Calculated properties

cubic scandium fluoride; HSEsol; calculated min. direct gap 9.37 eV
cubic indium phosphide (space group F$\bar{4}$3m, No. 216); vdW-DF-cx; calculated min. direct gap 0.55 eV; vs measured: band gap = 1.34 eV (zincblende, 298 K, direct)
Na5Al3F14 (space group P4/mnc); HSEsol; calculated min. direct gap 9.16 eV
Ba$_{3}$InS$_{4}$Cl (space group I4/mcm, No. 140); GGA-PBE; calculated min. direct gap 2.90 eV
Cs$_{2}$CdGe$_{3}$S$_{8}$ (space group P2$_{1}$2$_{1}$2$_{1}$, No. 19), cell and ions relaxed in r2SCAN+rVV10; G0W0 from HSE06; calculated min. direct gap 4.31 eV; vs measured: band gap = 3.38 eV (orthorhombic)
Ba$_{3}$Bi$_{2}$TeO$_{9}$ (space group P$\bar{3}$c1, No. 165), with r2SCAN cell and atomic positions; LC-ωPBE; calculated min. direct gap 7.89 eV
Na1 O6 Sc1 Se2 (space group Pnma, no. 62); BEEF-vdW; calculated min. direct gap 3.95 eV; vs measured: optical gap = 5.5 eV (298 K, UV-vis diffuse reflectance)
Cs$_{2}$Ag$_{2}$TiS$_{4}$ (space group P4$_{2}$/mcm, No. 132), cell and ions relaxed in r2SCAN+rVV10; r2SCAN0; calculated min. direct gap 3.78 eV
α-silver orthovanadate, with r2SCAN cell and atomic positions; DD-RSH-CAM with spin-orbit coupling; calculated min. direct gap 3.20 eV
tetragonal barium titanate (space group P4mm, No. 99); r²SCAN; calculated min. direct gap 2.70 eV; vs measured: smallest direct gap = 3.13 eV (tetragonal, single crystal, 298 K, from k^2 extrapolation, optical absorption edge)
Mg$_{10}$Si$_{3}$O$_{14}$(OH)$_{4}$ (space group Pnn2, No. 34); PBE0; calculated min. direct gap 7.86 eV
K$_{3}$B$_{6}$O$_{10}$Br (space group R3m, No. 160), with r2SCAN cell and atomic positions; DD-RSH-CAM with spin-orbit coupling; calculated min. direct gap 8.70 eV
TiCl$_{4}$ (titanium tetrachloride) (space group P2$_{1}$/c, No. 14); HSE (remark: it relaxed far from the starting structure); calculated min. direct gap 5.00 eV
Li2SO4·H2O (space group P21); revPBE+D3; calculated min. direct gap 6.14 eV
LiSrAl3N4 (space group P-1), on the r2SCAN structure; HSE; calculated min. direct gap 4.39 eV
galena (lead sulfide) (space group Fm$\bar{3}$m, No. 225); HSE; calculated min. direct gap 0.89 eV; vs measured: smallest direct gap = 0.41 eV (rocksalt, 300 K)